1. PbGe3Si2N8 in No. 6, -3.6% strain applied along the [010] axis: PBE0@PBE calculated energy gap 2.88 eV
2. GaCu2BS4 in No. 82: PBEsol ρ 4.385 g/cm^3, average nearest-neighbor distance ⟨d_NN⟩ 2.062 Å, lattice parameter a 5.086 Å, cell length c 9.834 Å, d_avg (S site to first-shell neighbours) 1.937 Å
3. CrTiN2 in No. 156, +0.75% strain applied along the [0001] axis: PBE electronic DOS in a window of about ±0.2 eV centered on the Fermi energy 0.667 states/eV per atom, average Fermi velocity 3.330 10⁵ m/s, electron spin polarization in an energy window around E_F -17.93 %, maximum site-projected spin moment 2.120 μB, strain energy 0.206 meV atom⁻¹, uniaxial stress σ (positive in tension) 0.758 GPa
4. Sn4Mn6TbGe2 in No. 191: PBE formation enthalpy -0.21 eV per atom
5. V2SeP in No. 187: PBEsol calculated energy gap 0.00 eV
6. C54 titanium disilicide in No. 70: PET-OMat-S (machine-learned potential) mean atomic volume 14.1 Å3/atom; vs observed: volume 14.14 Å³/atom (diffraction)
7. Li2Si2O5 in Ccc2, +1% biaxial strain in the (001) plane: HSE06@PBE calculated minimum vertical band gap 7.143 eV
8. cubic strontium stannate in No. 221: rigid-ion Morse (force field) mean atomic volume 13.5 Å3/atom; vs observed: SrSnO3 (Pnma): volume 13.13 Å³/atom (diffraction)
9. silicon carbide (SiC) in No. 187: r2SCAN ρ 3.701 g/cm^3, average nearest-neighbor distance ⟨d_NN⟩ 2.083 Å, lattice parameter a 2.856 Å, cell length c 2.546 Å, minimum Si–neighbor distance d_min 2.083 Å; vs observed: SiC (phase not stated): density 3200 kg/m³, or 3.2 g/cm³ (filament)
10. AlGa3N3P in No. 8: PET-MAD-S 1.6 (machine-learned potential) formation enthalpy -0.60 eV per atom
11. Al2PAs in R3m: PBE effective mass of electrons 0.33 mₑ
12. Sr2TlAsI2 in P-6m2: PBE shear modulus (VRH average) 11.83 GPa, polycrystalline Young's modulus (Hill) 30.23 GPa, stiffness matrix element C11 37.57 GPa, stiffness matrix element C12 17.09 GPa, stiffness matrix element C13 12.44 GPa